| Formula | Space group | Case | Method | Remark | Ionization potential [eV] | experiment |
|---|---|---|---|---|---|---|
| CdGeI4 | Pm | isolated sheet, N = 3 layers | PBE+D3(BJ) | - | 5.8 | - |
| In3Al2P2As3 | Cm | (010) surface, 4.1 Å film | r²SCAN | - | 5.7 | - |
| monoclinic zirconium(IV) oxide | - | (001)-oriented surface, 10.4 Å thick layer | HSE06@PBE | - | 8.2 | - |
| ordered Mg0.5Zn0.5O | R3m | (11-20)-oriented surface, 4.9 Å thick layer | GGA-PBEsol | - | 5.5 | - |
| chalcopyrite magnesium silicon arsenide | I-42d | (110)-oriented surface, 10.5 Å thick layer | r²SCAN | - | 5.4 | - |
| ordered Hf0.5Zr0.25Ti0.25S2 | P2/m | isolated sheet, N = 3 layers | r2SCAN+rVV10 | - | 6.6 | - |
| InAl2PAs2 | I-4m2 | (100)-oriented surface, 6.1 Å thick layer | HSE06@PBE | - | 5.5 | - |
| zinc blende ZnS | F-43m | (110)-oriented surface, 5.7 Å thick layer | GGA-PBEsol | - | 6.0 | ionisation energy = 7.5 eV ((110) face, photoemission) |
| AlSb (aluminium antimonide) | - | (110) slab, around 13 angstroms thick, outermost antimony swapped out for phosphorus | GGA-PBEsol | - | 4.9 | - |
| ScHO2 | Cmc21 | isolated sheet, N = 2 layers | LAK | - | 5.6 | - |
| In2MoO6 | P42/mnm | (001)-oriented surface, 4.8 Å thick layer | GGA-PBE | - | 5.2 | - |
| ordered Hg0.25Mg0.75S0.75Se0.25 | P3m1 | (11-20)-oriented surface, 10.3 Å thick layer | WC | - | 5.7 | - |
| BAlSb2 | R3m | (11-20)-oriented surface, 8.1 Å thick layer | PBE+D4 | - | 4.7 | - |
| In2GaSb3 | P3m1 | (11-20)-oriented surface, 9.0 Å thick layer | PBE+D3(BJ) | - | 4.5 | - |
| GaAlAsSb | Cm | (010) surface, 8.4 Å film | GGA-PBE | - | 4.9 | - |
| CsI | - | (110) film, about 10 Å thick, with Rb for the outermost Cs | GGA-PBE | - | 5.1 | - |
| hexagonal delafossite ScCuO2 | - | (11-20)-oriented surface, 6.4 Å thick layer | GGA-PBEsol | - | 4.4 | - |
| GeSb2Se4 | R3m | sheet, 1 layer | HSE | doubtful | 5.8 | - |
| α-LiAlO2 | R-3m | (11-20) surface, 14.0 Å film | GGA-PBEsol | - | 5.8 | - |
| BiSi2NbO8 | I-4m2 | (100)-oriented surface, 3.4 Å thick layer | GGA-PBE | - | 6.6 | - |
| rock-salt PbTe | Fm-3m | (110) surface, 4.6 Å film | GGA-PBEsol | - | 4.7 | PbTe (Fm-3m): ionisation energy = 5 eV (photoemission threshold) |
| Au2O3 (gold sesquioxide) | Fdd2 | (010)-oriented surface, 9.6 Å thick layer | GGA-PBE | - | 6.3 | - |
| ordered AlP0.4As0.6 | I-4m2 | (100)-oriented surface, 4.0 Å thick layer | HSE | - | 6.1 | - |
| MgCd2SeTe2 | Cm | (010) surface, 11.2 Å film | r²SCAN | - | 5.9 | - |
| CaCdF4 | Pmmn | (100) surface, 5.8 Å film | PBE0@PBE | - | 8.9 | - |
| Sb2Te3 (diantimony tritelluride) | R-3m | isolated sheet, N = 3 layers | r2SCAN+D3(BJ) | - | 4.6 | - |
| hexagonal cadmium(II) telluride | - | (11-20)-oriented surface, 14.0 Å thick layer | RPBE+D3 | - | 5.3 | CdTe (phase not stated): ionisation energy = 5.78 eV (p-type, quoted as hole affinity) |
| α-dibismuth triselenide | - | isolated sheet, 1-layer | PBEsol+D3(BJ) | - | 5.8 | - |
| AlTaO4 (aluminum orthotantalate) | - | (001) slab, ~10 Å thick | optB88-vdW | - | 7.1 | - |
| SnSeS | - | (110) slab, around 8 Å thick, {100} surface in the parent cubic setting, substitutional O on the outermost S sites | GGA-PBEsol | - | 5.8 | - |
| rhombohedral perovskite lanthanum aluminium oxide | - | (11-20)-oriented surface, 8.0 Å thick layer | PBE+D3 | - | 6.2 | - |
| ZrS2 (zirconium disulphide) | P21/c | (010)-oriented surface, 9.5 Å thick layer | PBE0@PBE | - | 5.0 | ZrS2 (P-3m1): ionisation energy = 6.9 eV (single crystal, (001) face, photoemission threshold) |